Computed values

Calculations on MgSi₈Sr₃ (space group R32) with SevenNet-0 (machine-learned potential) (remark: doubtful: it relaxed to a cell whose proportions differ from the given one's by over 8%) yield a polycrystalline shear modulus in the Voigt-Reuss-Hill approximation of 6.16 GPa, an E_Hill of 17.85 GPa, an elastic constant C11 of 70.87 GPa, an elastic constant C12 of 49.44 GPa, an elastic constant C13 of 52.50 GPa and an elastic constant C33 of 62.26 GPa.
With DFT-PBEsol, we obtain for Cs₄S₄Sn (space group P-43m) a polycrystalline shear modulus in the Voigt-Reuss-Hill approximation of 7.12 GPa, an E_Hill of 18.44 GPa, an elastic constant C11 of 26.94 GPa, an elastic constant C12 of 9.00 GPa and an elastic constant C44 of 6.10 GPa.
With PET-OMat-S (machine-learned potential), we obtain for Al₂NiRu (space group P4/mmm) a polycrystalline shear modulus in the Voigt-Reuss-Hill approximation of 96.77 GPa, an E_Hill of 244.1 GPa, an elastic constant C11 of 265.9 GPa, an elastic constant C12 of 124.7 GPa, an elastic constant C13 of 114.2 GPa and an elastic constant C33 of 297.0 GPa.
Calculations on HfPdAl (space group F-43m) with PET-OMat-S (machine-learned potential) yield a polycrystalline shear modulus in the Voigt-Reuss-Hill approximation of 9.96 GPa, an E_Hill of 28.99 GPa, an elastic constant C11 of 137.2 GPa, an elastic constant C12 of 92.92 GPa, an elastic constant C44 of 5.45 GPa and a polycrystalline Poisson's ratio ν (Hill average) of 0.455.
Calculations on Ba2ZrSnO6 (space group P4/mmm) with rigid-ion Morse (force field) yield a polycrystalline shear modulus in the Voigt-Reuss-Hill approximation of 97.84 GPa, an E_Hill of 245.4 GPa, an elastic constant C11 of 293.1 GPa, an elastic constant C12 of 112.7 GPa, an elastic constant C13 of 89.98 GPa and an elastic constant C33 of 324.5 GPa.
With MACE-MPA-0 (machine-learned potential), we obtain for CCr₂N₃Ta₂ (space group C2/m) a polycrystalline shear modulus in the Voigt-Reuss-Hill approximation of 114.5 GPa, an E_Hill of 287.2 GPa, a polycrystalline Poisson's ratio ν (Hill average) of 0.254, a longitudinal sound velocity v_l (polycrystalline) of 5.515 km s⁻¹, a polycrystalline transverse sound velocity of 3.167 km s⁻¹ and a Debye temperature from elastic constants of 495.3 K.
With PBE+D3(BJ), we obtain for ZrSe₂ (zirconium diselenide) (space group P-3m1) (remark: doubtful) a polycrystalline shear modulus in the Voigt-Reuss-Hill approximation of 27.12 GPa, an E_Hill of 64.36 GPa, an elastic constant C11 of 112.5 GPa, an elastic constant C12 of 22.11 GPa, an elastic constant C13 of 6.58 GPa and an elastic constant C33 of 46.14 GPa.
Calculations on BiS₃Sb (space group R3m) with PET-OMAD-S+D3(BJ) (machine-learned potential) yield a polycrystalline shear modulus in the Voigt-Reuss-Hill approximation of 23.38 GPa, an E_Hill of 59.93 GPa, an elastic constant C11 of 86.90 GPa, an elastic constant C12 of 30.13 GPa, an elastic constant C13 of 32.33 GPa and an elastic constant C33 of 56.14 GPa.
Calculations on Ge₄HfNb₃ (space group Pmmn) with MACE-MPA-0 (machine-learned potential) yield a polycrystalline shear modulus in the Voigt-Reuss-Hill approximation of 48.48 GPa, an E_Hill of 132.0 GPa, a polycrystalline Poisson's ratio ν (Hill average) of 0.361, a longitudinal sound velocity v_l (polycrystalline) of 4.999 km s⁻¹, a polycrystalline transverse sound velocity of 2.329 km s⁻¹ and a Debye temperature from elastic constants of 301.5 K.
With SevenNet-0 (machine-learned potential), we obtain for CoNiPd₂ (space group P-6m2) a polycrystalline shear modulus in the Voigt-Reuss-Hill approximation of 48.33 GPa, an E_Hill of 131.4 GPa, an elastic constant C11 of 213.4 GPa, an elastic constant C12 of 126.1 GPa, an elastic constant C13 of 112.1 GPa and an elastic constant C33 of 287.8 GPa.
Calculations on Ce₃HfO₈ (space group C2/m) with MACE-MPA-0+D3(BJ) (machine-learned potential) yield a polycrystalline shear modulus in the Voigt-Reuss-Hill approximation of 66.44 GPa, an E_Hill of 179.2 GPa, a polycrystalline Poisson's ratio ν (Hill average) of 0.349, a longitudinal sound velocity v_l (polycrystalline) of 6.007 km s⁻¹, a polycrystalline transverse sound velocity of 2.895 km s⁻¹ and a Debye temperature from elastic constants of 415.4 K.
With PET-OMat-S (machine-learned potential), we obtain for HfNbO₄ (space group Pc) a polycrystalline shear modulus in the Voigt-Reuss-Hill approximation of 87.91 GPa, an E_Hill of 230.3 GPa, a polycrystalline Poisson's ratio ν (Hill average) of 0.310, a longitudinal sound velocity v_l (polycrystalline) of 6.296 km s⁻¹, a polycrystalline transverse sound velocity of 3.305 km s⁻¹ and a Debye temperature from elastic constants of 487.1 K.
With MACE-MPA-0 (machine-learned potential), we obtain for Fe₃Ni₄Pt (space group R-3m) a polycrystalline shear modulus in the Voigt-Reuss-Hill approximation of 80.16 GPa, an E_Hill of 211.0 GPa, an elastic constant C11 of 307.8 GPa, an elastic constant C12 of 129.2 GPa, an elastic constant C13 of 118.3 GPa and an elastic constant C33 of 375.1 GPa.
With SevenNet-0+D3(BJ) (machine-learned potential), we obtain for ordered CdS₀.₅Se₀.₂₅Te₀.₂₅ (space group P3m1) a polycrystalline shear modulus in the Voigt-Reuss-Hill approximation of 10.98 GPa, an E_Hill of 30.68 GPa, an elastic constant C11 of 64.01 GPa, an elastic constant C12 of 43.69 GPa, an elastic constant C13 of 38.83 GPa and an elastic constant C33 of 76.05 GPa.
Calculations on ordered Ti₀.₅Zr₀.₅C (space group P4/mmm) with SevenNet-0 (machine-learned potential) yield a polycrystalline shear modulus in the Voigt-Reuss-Hill approximation of 158.6 GPa, an E_Hill of 393.2 GPa, an elastic constant C11 of 459.0 GPa, an elastic constant C12 of 198.0 GPa, an elastic constant C13 of 99.24 GPa and an elastic constant C33 of 552.2 GPa.
Calculations on R8 Si (space group R-3) with DFT (LDA) yield a polycrystalline shear modulus in the Voigt-Reuss-Hill approximation of 66.59 GPa, an E_Hill of 159.8 GPa, a relative energy E_rel (reference: Cmcm structure) of 21.32 meV/atom, a polycrystalline Poisson's ratio ν (Hill average) of 0.200, a Vickers hardness predicted by an empirical model of 10.05 GPa and a longitudinal sound velocity v_l (polycrystalline) of 8.173 km s⁻¹. When Si (Fd-3m) is measured, the shear modulus is 68.9 GPa, the Young's modulus is 160 GPa (300 K, nominal value), the Vickers hardness is 12 GPa and the longitudinal speed of sound is 8430 m/s. When Si (diamond, Fd-3m) is measured, the Poisson's ratio is 0.22 (single crystal).
With DFT (LDA), we obtain for MoS₄Sn (space group P-6m2) (remark: doubtful: the cell is unstable against strain in DFT) a polycrystalline shear modulus in the Voigt-Reuss-Hill approximation of 25.07 GPa, an E_Hill of 65.94 GPa, an elastic constant C11 of 187.0 GPa, an elastic constant C12 of 61.14 GPa, an elastic constant C13 of 17.13 GPa and an elastic constant C33 of 63.06 GPa.
Calculations on PbSiO₃ (lead metasilicate) (space group Pm-3m) (on the lattice of PbGeO3) with MACE-MPA-0 (machine-learned potential) yield a polycrystalline shear modulus in the Voigt-Reuss-Hill approximation of 46.67 GPa, an E_Hill of 123.8 GPa, an elastic constant C11 of 123.3 GPa, an elastic constant C12 of 116.9 GPa, an elastic constant C44 of 140.3 GPa and a polycrystalline Poisson's ratio ν (Hill average) of 0.327. When unstrained PbSiO3 (amorphous) is measured, the Young's modulus is 44.08 GPa.
With GFN1-xTB (tight binding), we obtain for C₄Si₃W (space group P3m1) (remark: doubtful: the cell is unstable against strain in DFT) a polycrystalline shear modulus in the Voigt-Reuss-Hill approximation of 82.85 GPa, an E_Hill of 216.6 GPa, an elastic constant C11 of 294.9 GPa, an elastic constant C12 of 129.5 GPa, an elastic constant C13 of 109.8 GPa and an elastic constant C33 of 410.9 GPa.
With PET-OMat-S (machine-learned potential), we obtain for Al₄CuIr₂Ni (space group Cmmm) a polycrystalline shear modulus in the Voigt-Reuss-Hill approximation of 79.26 GPa, an E_Hill of 206.3 GPa, a polycrystalline Poisson's ratio ν (Hill average) of 0.301, a longitudinal sound velocity v_l (polycrystalline) of 5.375 km s⁻¹, a polycrystalline transverse sound velocity of 2.865 km s⁻¹ and a Debye temperature from elastic constants of 403.1 K.
Calculations on wurtzite indium phosphide (space group P6₃mc) with DFT-PBEsol yield a polycrystalline shear modulus in the Voigt-Reuss-Hill approximation of 32.18 GPa, an E_Hill of 83.33 GPa, an elastic constant C11 of 114.2 GPa, an elastic constant C12 of 49.81 GPa and an elastic constant C13 of 37.38 GPa. Experimentally, InP (F-43m) has a shear modulus of 33 GPa and a Young's modulus of 86 GPa.
Calculations on MgInS2I (space group P2/m) with PET-MAD-S 1.6 (machine-learned potential) yield a polycrystalline shear modulus in the Voigt-Reuss-Hill approximation of 13.29 GPa and an E_Hill of 35.23 GPa.
Calculations on Co₄RuSi₁₀ (space group R-3m) with PET-OMat-S (machine-learned potential) yield a polycrystalline shear modulus in the Voigt-Reuss-Hill approximation of 64.09 GPa, an E_Hill of 169.9 GPa, an elastic constant C11 of 242.1 GPa, an elastic constant C12 of 111.8 GPa, an elastic constant C13 of 125.1 GPa and an elastic constant C33 of 253.4 GPa.
With rev-vdW-DF2, we obtain for hexagonal boron nitride a polycrystalline shear modulus in the Voigt-Reuss-Hill approximation of 92.94 GPa, an E_Hill of 227.9 GPa, an elastic constant C11 of 882.3 GPa, an elastic constant C12 of 200.4 GPa and an elastic constant C13 of -2.79 GPa. As measured, it has a Young's modulus of 84.83 GPa (α, ceramic, 298 K, hot-pressed, parallel to pressing direction), a C11 of 788 GPa (hexagonal layered, Brillouin scattering) and a C12 of 130 GPa (hexagonal, highly oriented pyrolytic). As measured, BN (cubic (c-BN), F-43m) has a shear modulus of 405 GPa.
Calculations on AlC₂SbTi₄ (space group P-6m2) with PET-MAD-S 1.6 (machine-learned potential) yield a polycrystalline shear modulus in the Voigt-Reuss-Hill approximation of 94.75 GPa, an E_Hill of 231.4 GPa, an elastic constant C11 of 261.0 GPa, an elastic constant C12 of 80.17 GPa, an elastic constant C13 of 69.23 GPa and an elastic constant C33 of 284.7 GPa.
With PET-OMat-S (machine-learned potential), we obtain for NbNiSi₄ (space group R-3m) a polycrystalline shear modulus in the Voigt-Reuss-Hill approximation of 68.46 GPa, an E_Hill of 176.4 GPa, an elastic constant C11 of 211.1 GPa, an elastic constant C12 of 109.8 GPa, an elastic constant C13 of 82.56 GPa and an elastic constant C33 of 279.6 GPa.
With EAM (force field), we obtain for AuCo₂FeNi₄ (space group Pmm2) a polycrystalline shear modulus in the Voigt-Reuss-Hill approximation of 56.15 GPa, an E_Hill of 150.6 GPa, a polycrystalline Poisson's ratio ν (Hill average) of 0.341, a longitudinal sound velocity v_l (polycrystalline) of 4.667 km s⁻¹, a polycrystalline transverse sound velocity of 2.293 km s⁻¹ and a Debye temperature from elastic constants of 337.0 K.
Calculations on Li₂NbO₆Sb (space group R-3) with CHGNet 0.3.0 (machine-learned potential) yield a polycrystalline shear modulus in the Voigt-Reuss-Hill approximation of 70.33 GPa, an E_Hill of 178.5 GPa, an elastic constant C11 of 224.2 GPa, an elastic constant C12 of 73.67 GPa, an elastic constant C13 of 91.15 GPa and an elastic constant C33 of 198.7 GPa.
Calculations on Ge₂HfMn₆Sn₄ (space group P6/mmm) with PET-OMat-S (machine-learned potential) yield a polycrystalline shear modulus in the Voigt-Reuss-Hill approximation of 73.97 GPa, an E_Hill of 178.1 GPa, an elastic constant C11 of 212.6 GPa, an elastic constant C12 of 46.21 GPa, an elastic constant C13 of 38.21 GPa and an elastic constant C33 of 233.1 GPa.
Calculations on diamond-cubic germanium with DFT (r2SCAN) yield a polycrystalline shear modulus in the Voigt-Reuss-Hill approximation of 54.93 GPa, an E_Hill of 131.9 GPa, an elastic constant C11 of 127.6 GPa, an elastic constant C12 of 46.18 GPa and an elastic constant C44 of 67.13 GPa. In the lab, Ge (Fd-3m) shows a shear modulus of 54.5 GPa (isotropic aggregate from single-crystal data), a Young's modulus of 131.1 GPa (298 K), a C11 of 128.4 GPa (single crystal), a C12 of 48.3 GPa (diamond, 300 K) and a C44 of 67 GPa (single crystal, 293 K, ultrasonic).
Calculations on Sn2PbSeTe2 (space group P3m1) with PET-OMat-S (machine-learned potential) yield a polycrystalline shear modulus in the Voigt-Reuss-Hill approximation of 13.62 GPa, an E_Hill of 35.34 GPa, an elastic constant C11 of 58.12 GPa, an elastic constant C12 of 19.26 GPa, an elastic constant C13 of 22.48 GPa and an elastic constant C33 of 29.92 GPa.
Calculations on CuAu-I Ga₀.₅Al₀.₅As with PET-OMAD-S (machine-learned potential) yield a polycrystalline shear modulus in the Voigt-Reuss-Hill approximation of 36.66 GPa, an E_Hill of 92.63 GPa, a polycrystalline Poisson's ratio ν (Hill average) of 0.264, a Vickers hardness predicted by an empirical model of 5.535 GPa, a longitudinal sound velocity v_l (polycrystalline) of 5.048 km s⁻¹ and a polycrystalline transverse sound velocity of 2.860 km s⁻¹.